First-principles data

crystal & space group & case & experiment & method & remark & result \\
\hline
Ga4Al3N4As3 & R3m & - & - & r²SCAN & - & theoretical band gap 0.0 eV \\
GaIn3Sb3As & Pmm2 & - & - & PBEsol & - & shear modulus (Hill average) 22.63 GPa; Young's modulus (Hill average) 58.44 GPa; Poisson's ratio (Hill average) 0.291; Vickers hardness (empirical estimate) 3.417 GPa; longitudinal speed of sound in a polycrystal 3.686 km/s; transverse speed of sound in a polycrystal 2.000 km/s \\
Y2SSe2 & R-3m & - & - & LDA & - & elastic constant C13 14.41 GPa; elastic constant C33 44.38 GPa; elastic constant C44 8.16 GPa; Poisson's ratio (Hill average) 0.277 \\
ordered In0.25Al0.75N & R3m & biaxial ε∥ = +3.6%, (0001) plane & - & PBEsol & - & lattice constant a 3.308 Å; lattice constant c 31.17 Å; density 4.247 g/cm³; mean distance to the nearest neighbour 1.925 Å; shortest distance from In to its first shell of neighbours 2.092 Å; longest distance from In to its first shell of neighbours 2.179 Å \\
Ca2Mn2Rh2As3P & C2 & - & - & PBEsol & doubtful: it relaxed to a cell whose proportions differ from the given one's by over 8% & density of states within about 0.4 eV of the Fermi level 0.578 states/eV per atom; shear modulus (Hill average) 61.86 GPa; Young's modulus (Hill average) 154.7 GPa; highest zone-centre vibration of the computed cell 410.7 cm⁻¹; energy of mixing from CaMnRhP2 and CaMnRhAs2 in the I-4m2 structure 0.766 meV/atom; Poisson's ratio (Hill average) 0.251 \\
ordered SnSe0.5S1.5 & R-3m & biaxial ε∥ = +1.2%, (0001) plane & - & PBEsol & - & energy relative to the unstrained cell 1.826 meV/atom; mean in-plane stress, positive in tension 0.995 GPa \\
Na4CuNCl2 & Immm & - & - & r²SCAN & - & formation energy -1.0 eV/atom \\
CaLaAuIn & F-43m & - & - & vdW-DF-cx & - & formation energy -0.6 eV/atom \\
NaZnSeH & R-3m & - & - & DSH & - & theoretical smallest direct gap 4.272 eV \\
Hf2ZrTiN4 & P3m1 & - & - & r²SCAN & - & lattice constant a 3.107 Å; lattice constant c 10.74 Å; density 10.21 g/cm³; mean distance to the nearest neighbour 2.228 Å \\
full-Heusler MnFe2Si & - & biaxial ε∥ = -0.8%, (110) plane & unstrained MnFe2Si (L2_1, Fm-3m): saturation moment per atom = 0.44 μB & LDA & - & net magnetic moment 0.7 μB/atom \\
Y2ZnGa & Amm2 & - & - & HSE06 & - & theoretical band gap 0.0 eV \\
KLiCu2Br4 & I222 & +1% uniaxial strain along [010] & - & HSE06 & - & volume 30 Å³/atom \\
half-Heusler TiPdGe & - & biaxial ε∥ = -0.75%, (110) plane & - & PBEsol on HSE06 bands with spin–orbit coupling & - & electron mobility at 300 K (mean over directions) 107.1 cm²/(V s); electron mobility at 300 K (in the strained plane, on average) 103.2 cm²/(V s); electron mobility at 300 K (normal to the strained plane) 114.9 cm²/(V s); hole mobility at 300 K (mean over directions) 87.59 cm²/(V s); hole mobility at 300 K (in the strained plane, on average) 108.9 cm²/(V s); hole mobility at 300 K (normal to the strained plane) 44.97 cm²/(V s) \\
TaIr & Cmcm & - & - & MACE-MPA-0 (machine-learned potential) & without LO-TO splitting & highest zone-center phonon frequency 134 cm-1 \\
V3Te4 & P6_3/m & - & - & PBEsol+DMFT & - & largest lasting moment of a d shell in the paramagnet 0.925 μB; largest instantaneous moment of a d shell 2.139 μB; mass enhancement of the quasiparticles 2.015 \\
Hf3TiC4 & Pm-3m & - & - & r²SCAN & - & density 10.95 g/cm³; mean distance to the nearest neighbour 2.288 Å; lattice constant a 4.575 Å; mean distance from the Ti site to its 6 nearest neighbours 2.288 Å \\
Li3Sc3Ag3Al2Ga & Imm2 & - & - & PBEsol & - & formation energy -0.4 eV/atom \\
ordered GaAs0.4Sb0.6 & R3m & - & - & r2SCAN-L & - & density of states within about 0.2 eV of the Fermi level 0.028 states/eV per atom \\
HfVGe4 & C2/m & - & - & PBEsol & - & elastic Debye temperature 407.3 K \\
Ba3Sr & P4/mmm & - & - & PBEsol & - & resistivity from phonons at 300 K (in the basal plane) 39.78 μΩ cm; resistivity from phonons at 300 K (along c) 42.77 μΩ cm; electron-phonon coupling constant λ 0.255; electrons' mean free path at 300 K 8.950 nm \\
B6SbP5 & P31m & - & - & HSE06 & doubtful: it includes the strain energy of another functional's geometry & formation energy -0.3 eV/atom \\
L12 CrPt3 & - & biaxial ε∥ = +0.75%, (110) plane & unstrained Cr0.25Pt0.75 (Pm-3m): saturation moment per atom = 0.63 μB (spontaneous magnetization) & v2-sregTM & - & net magnetic moment 0.7 μB/atom \\
BeCu2SnTe4 & I-4 & - & - & r2SCAN+SOC & doubtful: it includes the strain energy of another functional's geometry & formation energy -0.2 eV/atom \\